Simulation summary

Calculations on wurtz-stannite Cu2HgSiSe4 with r²SCAN+D3(BJ) yield a theoretical largest Eg near the Fermi energy of 0.359 eV and a theoretical HOMO-LUMO gap of 0.359 eV. Calculations on the (100) surface plane of NiCu3 [I4/mmm] (8.9 Å film) with HISS (remark: doubtful: it includes the strain energy of another functional's geometry) yield a γ_surf of 1.66 J/m². Calculations on a substitutional Bi impurity at the Te site (site 3 of 3) in Hg5SSeTe3 [Cm] (1 in 9) with B3LYP (remark: doubtful: the step to a band edge, which was taken from another method's bands, may not hold here) yield a theoretical HOMO-LUMO gap of 0.000 eV. With r²SCAN+D3(BJ), we obtain for a 2D sheet of Hf3TaSe8 [P2/m] (1 layer) an avg. NN distance rNN of 2.635 Å, a thickness t measured between outermost atomic centres of 3.173 Å, a lattice parameter a of 3.683 Å and a unit-cell edge length b of 12.79 Å. With HSE06, we obtain for a neutral He interstitial in K6O2ClBr [Cmmm] (30-atom cell) a theoretical largest Eg near the Fermi energy of 2.375 eV and a theoretical HOMO-LUMO gap of 2.375 eV. Calculations on a (110)-cut slab of Zr3Ag5 (about 7 Å thick, with Au for the outermost Ag) with MS1 yield a N(E) within ~0.2 eV of EF of 0.581 states/eV per atom. With LDA, we obtain for Bi substituting for Sn (site 1 of 4) in SnSiGe2 [P3m1] (1 in 12) (remark: doubtful: it includes the strain energy of another functional's geometry) a substitution energy of 1.07 eV. Calculations on a 2D sheet of Sn3ZnO4 [Amm2] (3 layers) with BEEF-vdW (remark: doubtful) yield a valence band maximum below the vacuum level of 4.23 eV. With PET-OMAD-S (machine-learned potential), we obtain for a neutral In-on-Au antisite (next to 1 Au, 1 In and 6 Sn) in Au2InSn3 [P-6m2] (36-atom cell, from the pure elements) a defect formation enthalpy ΔHf of 0.75 eV. With r²SCAN+SOC, we obtain for the (010) surface plane of Ag5BiTe6 [C2/m] (18.6 Å film) a N(E) within ~0.2 eV of EF of 0.549 states/eV per atom. With HSE06, we obtain for a substitutional Zr impurity at the Ca site in ilmenite-type calcium stannate (1 in 8) a theoretical largest Eg near the Fermi energy of 2.682 eV and a theoretical HOMO-LUMO gap of 2.257 eV. In experiments on undoped CaSnO3 (R-3), the band gap is 4.4 eV (powder, optical absorption). With r2SCAN, we obtain for a neutral native F interstitial in ScMnF5 [C2/c] (28-atom cell, from the pure elements) a defect formation enthalpy ΔHf of -3.07 eV. With PBEsol, we obtain for a substitutional In impurity at the Ga site (site 2 of 3) in Cu4Ga3AlO8 [P2/m] (1 in 6) a theoretical largest Eg near the Fermi energy of 1.062 eV and a theoretical HOMO-LUMO gap of 1.062 eV. Calculations on a (0001)-cut slab of Ni2AgIn2 (about 10 Å thick (on the ordered crystal's own axes), with Al for the outermost In) with r2SCAN yield a N(E) within ~0.2 eV of EF of 0.578 states/eV per atom. Calculations on the (10-10) surface of YAlSi [P-62m] (12.1 Å film) with LDA yield a theoretical bandgap energy of 0.00 eV. Calculations on a neutral Si vacancy defect (10-fold site) in TiTaNi2Si2 [Amm2] (24-atom cell) with HSE06 yield a N(E) within ~0.4 eV of EF of 0.446 states/eV per atom.